First-principles data

Ag₂CdSiS₄ (No. 31), O(S) defect (site 1 of 3), 1 in 16 by DFT (r2SCAN) → calculated largest gap near EF 1.297 eV, calculated gap between the highest occupied and lowest unoccupied levels 1.297 eV; vs observed: undoped Ag2CdSiS4 (Pmn21): band gap 2.56 eV (powder, diffuse reflectance)
YCoSb2 (P4/nmm), (101) surface, 7.8 Å film by MACE-MPA-0 (machine-learned potential) → surface energy per unit area 0.64 J/m2
Ca₂LaAg₂Ge₂(112̄0) surface (No. 166), 11.4 Å film by vdW-DF3-opt2 → DOS within ~0.2 eV of EF 0.494 states/eV per atom
KCaBrI2 (P21/m), (010) surface, 9.1 Å film by DFT (r2SCAN) → EA 1.90 eV
Rb₄KI₅ (No. 139) by N12 (remark: doubtful: it includes the strain energy of another functional's geometry) → ΔHf -1.43 eV/atom
CaFe₂Al₃ (No. 63) by WC → DOS within ~0.4 eV of EF 0.643 states/eV per atom, spin polarization P close to the Fermi level -20.67 %, highest spin moment of any atom 1.368 μB
CdZnS₂(010) surface (No. 33), 11.9 Å film by DFT-PBEsol → ionization potential 6.10 eV
wurtzite BeO (P63mc), Co substituting for Be, 1 in 36 by PBEsol+SOC → net spin magnetization integrated over the cell 2.999 μB, highest spin moment of any atom 2.424 μB, maximum absolute m_orb over all atomic sites 0.145 μB
TlMnVCl6 (P312), neutral Cu interstitial, 27-atom cell by hybrid DFT (HSE06) → DOS within ~0.4 eV of EF 0.171 states/eV per atom, spin polarization P close to the Fermi level 100 %, net spin magnetization integrated over the cell 22 μB, highest spin moment of any atom 4.582 μB
La₄YSn₃ (No. 140) by DFT-PBEsol → lowest zone-center optical phonon frequency (negative if imaginary) 45.13 cm-1
Ca₂AlGeAs (No. 2), V(Ca)× defect (8-fold site), 30-atom cell, from the pure elements by DFT-PBEsol → E_form 3.17 eV
Pd₉Al₂Bi (No. 123), V(Pd)× defect (site 1 of 4), 48-atom cell by vdW-DF3-opt1 → DOS within ~0.4 eV of EF 0.586 states/eV per atom
La₂PdAl₂(001) surface (No. 12), 9.2 Å film by DFT-PBEsol (remark: doubtful: the cells may differ in a second way, such as a distortion that only some of them made, so their differences needn't come from the stated change) → surface energy per unit area 1.08 J/m2
AgAl₃ (No. 59) by mTASK → calculated energy band gap 0.00 eV
SrAl2Ge2O8 (P-3), (10-11) surface, 11.9 Å film by DFT-PBEsol → surface energy per unit area 1.08 J/m2
In4Ga2As3Sb3 (Pm), neutral Sb-on-As antisite (site 3 of 3), 24-atom cell by DFT-PBEsol → DOS within ~0.4 eV of EF 0.074 states/eV per atom
Pd₈AuSn₂ (No. 71), Pd(Sn)× defect, 33-atom cell by hybrid DFT (HSE06) → DOS within ~0.4 eV of EF 0.366 states/eV per atom
CoAl₅ (No. 164) by v2-sregTM → DOS within ~0.2 eV of EF 0.427 states/eV per atom, spin polarization P close to the Fermi level -21.38 %, highest spin moment of any atom 0.776 μB
Cs₂Au₂SnS₄ (No. 70), V(Au)× defect, 36-atom cell, from the pure elements by PET-OMat-S (machine-learned potential) → E_form 0.96 eV
Sr₂Cu₃NiAs₄ (No. 115), Ni(Cu)× defect (4-fold site), 30-atom cell by DFT (r2SCAN) → DOS within ~0.4 eV of EF 0.450 states/eV per atom
Sn4Si3Ge (P3m1) by AM05 (remark: doubtful: it includes the strain energy of another functional's geometry) → ΔHf 0.09 eV/atom
YbCuBi (Cmc21), Zn substituting for Cu, 1 in 8 by DFT (r2SCAN) → unit-cell edge length a 4.639 Å, b 8.040 Å, lattice parameter c 7.506 Å, average distance from the impurity site to the 7 nearest atoms 2.981 Å, volume change per atom 0.903 %
MnCoGe (No. 194), W(Ge) defect, 1 in 12 by SevenNet-l3i5 (machine-learned potential) → energy of substitution 0.77 eV
CuTa₂O₆ (No. 2) by DFT-PBEsol (remark: not the ground state) → isotropic shear modulus μ (Hill approximation) 54.54 GPa, modulus of elasticity (Hill average) 139.9 GPa, highest spin moment of any atom 0.620 μB, Poisson's ratio νH in the Hill approximation 0.282, longitudinal sound velocity vl (polycrystalline) 4.817 km/s, transverse elastic wave velocity in the polycrystal 2.652 km/s
Au₂AgIn₂Sn (No. 115) by HSEsol → DOS within ~0.4 eV of EF 0.310 states/eV per atom
RuTlOCl₄ (No. 12) by rVV10 → calculated energy band gap 0.00 eV
Mg₅CdGa₂ (No. 38) by DFT-PBEsol (remark: doubtful: the cell and its end members may not have kept one structure) → energy of mixing ΔE_mix (reference states: Mg₃Ga and Cd₃Ga, both in space group Cmcm) -20.75 meV/atom
HfPtSe₃Te (No. 8), 2D sheet, 2 layers by HISS → calculated minimum direct band gap 0.855 eV
Y₄ZnC₂Bi(112̄0) surface (No. 187), 3.6 Å film by DFT-PBEsol → DOS within ~0.2 eV of EF 0.516 states/eV per atom
Sc₃Mo₄ (No. 139) by DFT-PBEsol → ΔHf 0.01 eV/atom
Mg4SnSe5 (Imm2) by PET-OMat-S (machine-learned potential) → isotropic shear modulus μ (Hill approximation) 5.74 GPa, modulus of elasticity (Hill average) 16.44 GPa, highest zone-center phonon frequency of the computed cell 295.2 cm-1, Poisson's ratio νH in the Hill approximation 0.432, longitudinal sound velocity vl (polycrystalline) 3.695 km/s, transverse elastic wave velocity in the polycrystal 1.282 km/s
Sc2AgGa2 (C2/m), (010) surface, 8.5 Å film by DFT-PBEsol → DOS within ~0.2 eV of EF 0.884 states/eV per atom